Calculated properties

bismuth sodium titanate (NaBiTi2O6) (space group P4mm, tetragonal) was studied in DFT (PBEsol), where its shear modulus (VRH average) equals 33.80 GPa, its modulus of elasticity (Hill average) equals 88.99 GPa, its relative energy E_rel (reference: C2/m structure) equals -46.27 meV per atom, its ν_VRH equals 0.317 and its longitudinal sound velocity vl (polycrystalline) equals 4.672 km/s.
ordered InSb0.75P0.25 (space group P-43m, cubic) was studied in DFT (LDA), where its shear modulus (VRH average) equals 24.11 GPa, its modulus of elasticity (Hill average) equals 62.50 GPa, its C11 equals 73.18 GPa, its C12 equals 40.11 GPa, its C44 equals 31.04 GPa and its ν_VRH equals 0.296.
TlAlPAs (space group P3m1, trigonal) was studied in DFT (LDA), where its shear modulus (VRH average) equals 31.01 GPa, its modulus of elasticity (Hill average) equals 80.65 GPa, its C11 equals 110.4 GPa, its C12 equals 48.82 GPa, its C13 equals 37.85 GPa and its C33 equals 136.8 GPa.
rock-salt TaC (space group Fm-3m) was studied in DFT (PBEsol) (remark: doubtful), where its shear modulus (VRH average) equals 230.8 GPa, its modulus of elasticity (Hill average) equals 566.6 GPa, its ν_VRH equals 0.228, its longitudinal sound velocity vl (polycrystalline) equals 6.693 km/s, its speed of sound (shear waves, polycrystal) equals 3.974 km/s and its θD from the mean sound velocity equals 589.8 K. In the lab, TaC (Fm-3m) shows a shear modulus of 220 GPa (B1, 300 K), a Young's modulus of 560 GPa, a Poisson's ratio of 0.24 (experiment of Brown et al. 1966) and a Debye temperature of 573 K (from elastic constants, per gram-atom basis, average or preferred value).
Hf3Si3N8 (space group P-6, hexagonal) was studied in PET-OMAD-S+D3(BJ) (machine-learned potential), where its shear modulus (VRH average) equals 43.25 GPa, its modulus of elasticity (Hill average) equals 117.4 GPa, its C11 equals 172.9 GPa, its C12 equals 129.5 GPa, its C13 equals 73.64 GPa and its C33 equals 350.5 GPa.
Within PBE+D3(BJ), 1T-SnSSe is found to have a shear modulus (VRH average) of 21.67 GPa, a modulus of elasticity (Hill average) of 54.04 GPa, a C12 of 30.95 GPa, a C13 of 15.90 GPa and a C33 of 31.71 GPa.
Within GFN1-xTB (tight binding), Ga4P2AsSb (space group P-42m) (on the lattice of In4P2AsSb) is found to have a shear modulus (VRH average) of 23.99 GPa, a modulus of elasticity (Hill average) of 55.57 GPa, a C11 of 53.81 GPa, a C12 of 14.19 GPa, a C13 of 13.20 GPa and a C33 of 55.09 GPa.
rocksalt indium(III) nitride (space group Fm-3m, cubic) was studied in LAK, where its shear modulus (VRH average) equals 100.3 GPa, its modulus of elasticity (Hill average) equals 251.8 GPa, its C11 equals 267.4 GPa, its C12 equals 122.9 GPa and its C44 equals 125.0 GPa.
Within DFT (LDA), Na6SbBi (space group P-6m2) is found to have a shear modulus (VRH average) of 12.26 GPa, a modulus of elasticity (Hill average) of 30.43 GPa, a C11 of 41.07 GPa, a C12 of 15.62 GPa, a C13 of 3.92 GPa and a C33 of 47.36 GPa.
Within MACE-MPA-0 (machine-learned potential), RuRh2Co3 (space group P3m1, trigonal) is found to have a shear modulus (VRH average) of 116.9 GPa, a modulus of elasticity (Hill average) of 301.4 GPa, a C11 of 440.5 GPa, a C12 of 172.0 GPa, a C13 of 133.8 GPa and a C33 of 396.1 GPa.
Pb2GeSTe2 (space group P3m1, trigonal) was studied in PET-MAD-S 1.6 (machine-learned potential), where its shear modulus (VRH average) equals 16.22 GPa, its modulus of elasticity (Hill average) equals 41.23 GPa, its C11 equals 65.20 GPa, its C12 equals 20.56 GPa, its C13 equals 20.88 GPa and its C33 equals 31.85 GPa.
ordered Cd0.5Zn0.5Se (space group P-4m2, tetragonal) was studied in DFT (r2SCAN), where its shear modulus (VRH average) equals 21.21 GPa, its modulus of elasticity (Hill average) equals 56.72 GPa, its C11 equals 91.91 GPa, its C12 equals 30.69 GPa and its C13 equals 49.82 GPa.